Computed values

r2SCAN meta-GGA predicts that the (10-10) surface of Ti3CN2 [P-3m1] (5.2 Å film) has a surface energy σ of 3.22 J m⁻².

DFT-LDA predicts that the (110) facet of zinc blende CdO (film thickness 3.5 Å) has a CBM depth below vacuum of 5.13 eV.

DFT-LDA predicts that a two-dimensional structure of Cd₂FeCoBr₈ (remark: doubtful: so small a gap may close between the k-points) has a theoretical band gap of 0.04 eV.

DFT-LDA predicts that monoclinic ZrTiSeS₅ [Pm] has an orientationally averaged effective hole mass (harmonic average) of 0.606 m_0.

optB86b-vdW predicts that W2Si3Ge [Amm2] has an electronic DOS in a window of about ±0.2 eV centered on the Fermi energy of 0.111 states/eV per atom.

DFT (PBEsol) predicts that a Pb_{Sb} center in rock salt GdSb (1/16 substitution) (remark: doubtful) has a net spin magnetization integrated over the cell of 111.1 μB.

rVV10 gives a two-dimensional structure of 2H-NbS₂ [P6₃/mmc] (1 ML) an E_form of -1.07 eV atom⁻¹.

DFT (PBEsol) predicts that tetragonal LaC2 [I4/mmm] has a mean atomic volume of 16.5 Å³/atom. Experimentally, LaC2 (I4/mmm) has a volume of 16.95 Å³/atom (diffraction).

HSE06@PBE gives the (110) surface of zinc-blende BP [F-43m] (20.9 Å film) a theoretical band gap of 1.17 eV. In experiments on bulk BP (adamantine, F-43m), the band gap is 2.0 eV (300 K).

DFT (PBE) predicts that cubic NaBiSe₂ [Fd-3m] has a mean atomic volume of 27.5 Å³/atom.

DFT (PBE) gives a neutral N_{P} center in monoclinic Ga₂Al₂N₃P [Cm] (32 atoms per supercell) an electronic DOS in a window of about ±0.4 eV centered on the Fermi energy of 0.025 states/eV per atom.

PET-OMat-S (machine-learned potential) predicts that a neutral Zr vacancy in a sheet of Hf2ZrS6 (36-atom cell, from the pure elements) has an energy of formation of 6.98 eV.

LAK predicts that the (110) facet of orthorhombic Cd₃SSe₂ [Cmc2₁] (film thickness 8.5 Å) (remark: doubtful: it includes the strain energy of another functional's geometry) has a surface energy σ of 0.40 J m⁻².

optB86b-vdW predicts that a two-dimensional structure of 3R-MoSSe (1 ML) (remark: doubtful) has a valence band maximum below the vacuum level of 6.16 eV.

DFT-LDA gives the (11-20) surface of TiWC2 [R-3m] (9.1 Å film) an electronic DOS in a window of about ±0.2 eV centered on the Fermi energy of 0.376 states/eV per atom.

PET-OMAD-S (machine-learned potential) gives the (11-20) facet of rhombohedral InGaAsBi [R3m] (film thickness 11.0 Å) a surface energy σ of 0.42 J m⁻².